First-principles data

## tetragonal Pd5LaCs2As2 (I4/mmm, tetragonal)
r2SCAN meta-GGA results
atomic volume: 25 Å3/atom

## cubic GaAuCd6Mg24S32 (P-43m, cubic)
r²SCANh results
atomic volume: 23 Å3/atom

## monoclinic Zr24N31 (Pm, monoclinic)
r2SCAN meta-GGA results
atomic volume: 13 Å3/atom

## kyanite (Al2SiO5) (P-1, triclinic)
r²SCAN+rVV10 results
atomic volume: 9 Å3/atom
observed: volume = 9.17 Å³/atom (diffraction)

## La2RuRhGe2 (P-4m2)
DFT (PBEsol) results
atomic volume: 21 Å3/atom

## tetragonal HfBeAg2Te4 (P-42m, tetragonal)
HSE06 hybrid DFT results
atomic volume: 31 Å3/atom

## orthorhombic Lu2PbS4 (Pnma, orthorhombic)
r²SCAN+rVV10 results
atomic volume: 23 Å3/atom

## tetragonal K5Cs2SbTe2 (I4/mmm, tetragonal)
HSE06+D3 results
atomic volume: 40 Å3/atom

## orthorhombic Ti4SiN2 (Cmcm, orthorhombic)
r2SCAN meta-GGA results
atomic volume: 12 Å3/atom

## rhombohedral W2Nb5Pd2N6 (R3m, rhombohedral)
r²SCAN+rVV10 results
atomic volume: 12 Å3/atom

## orthorhombic ZnRu3 (Pmma, orthorhombic)
DFT-LDA results
atomic volume: 13 Å3/atom

## tetragonal Rh2Mn2Sb (P4/nmm, tetragonal)
DFT (PBEsol) results
atomic volume: 15 Å3/atom